First-principles data

compound  space group  system  theory  remark  result  experimental value
cadmium hafnate  C2/m, no. 12  -  optB86b-vdW  doubtful: it includes the strain energy of another functional's geometry  formation energy -2.65 eV/atom  -
CuTi  P-6m2, no. 187  under an applied pressure of 2.5 GPa  PBEsol  -  change in volume -1.950 %  -
TiWTe4  -  atomically thin sheet  PBEsol  -  formation energy -0.26 eV/atom  -
Ag2Se  Pn-3m  -  HSE06@PBE  -  calculated smallest direct gap 2.607 eV  Ag2Se (P212121): band gap = 0.08 eV (293 K)
Al2PSb  P-4m2, no. 115  [110], [001] shear strain component = +1.2%  HSE06@PBE  -  calculated band gap 1.22 eV  -
TiZrSr2O6  I4/m, no. 87  -  rigid-ion Morse (force field)  -  energy relative to the P4/mmm structure -10.89 meV/atom  -
Sn5Ge3  Cm, no. 8  38% unlike-species pairs, Cm ordering  r2SCAN+D3(BJ)  -  density of states within about 0.2 eV of the Fermi level 0.091 states/eV per atom  -
NbTaKNaO6  R3, no. 146  -  PBEsol  -  mean electron effective mass 3.40 m_e  -
Al4N3P  P-6m2  -  HSE06@PBE  -  calculated smallest direct gap 2.259 eV  -
Hf5CN4  R-3m, no. 166  -  SevenNet-0 (machine-learned potential)  -  lowest optical phonon at the zone centre (negative if imaginary) 61.19 cm⁻¹  -
C15 ZrMn2  Fd-3m  spins ferromagnetic  AM05  -  density of states within about 0.2 eV of the Fermi level 1.145 states/eV per atom; spin polarisation near the Fermi level 40.36 %; largest spin moment on one atom 0.823 μB  -
Ga2LuYO6  I-42m, no. 121  -  PBE  -  density 7.458 g/cm³; mean distance to the nearest neighbour 2.026 Å; lattice constant a 5.400 Å; lattice constant c 7.625 Å; mean distance from the Ga site to its 6 nearest neighbours 1.967 Å  -
TiHfN2  Pmmn, no. 59  -2% (001) biaxial strain  PBE  without LO-TO splitting  highest zone-center phonon frequency 589 cm-1  -
Au4O3S3  C2, no. 5  -  LDA  doubtful: the gap is so narrow that the bands may be inverted  mean electron effective mass 0.52 m_e  -
Mo2Se3Te  P-3m1, no. 164  24% unlike-species pairs, P-3m1 ordering  PBE+D3(BJ)  -  energy relative to the P3m1 order with 6% unlike pairs 1.081 meV/atom  -
Pd3Pt3La2  P-4m2, no. 115  +2% biaxial strain in (100), no Poisson relaxation  PBEsol  doubtful  density of states within about 0.2 eV of the Fermi level 0.550 states/eV per atom  -
B1 aluminium nitride  -  +1.6% biaxial strain in (111), no Poisson relaxation  PBE+D2  -  calculated band gap 4.07 eV  unstrained AlN (P63mc): band gap = 6.02 eV (298 K, direct)
Zn2MgO3  P63mc, no. 186  -  PBE0@PBE  -  calculated band gap 3.95 eV  Zn2MgO3 (alloy, P63mc): band gap = 3.99 eV (film, optical transmission)
BaPb3Al2Bi2O12  I4mm  -  PBE  -  formation energy -1.52 eV/atom  -
Zr2BiAuO6  P4/mmm, no. 123  under an applied pressure of 3 GPa  PBEsol  -  volume 13.3 Å³/atom  -
Mn2Sr2O5  Pbam, no. 55  AFM, alternating (100) planes  LDA+U  -  net magnetic moment 0.00 μB/atom  -
copper(II) oxide  Cmce, no. 64  +2.4% (001) biaxial strain  LAK  -  density of states within about 0.2 eV of the Fermi level 0.575 states/eV per atom  -
GdLuO3  P3m1  -  r2SCAN  -  hole mass (harmonic mean over directions) 0.904 m_e; largest spin moment on one atom 6.749 μB  -
hcp manganese metal  -  -  rSCAN  doubtful: it includes the strain energy of another functional's geometry  energy relative to the fcc structure -20.90 meV/atom  -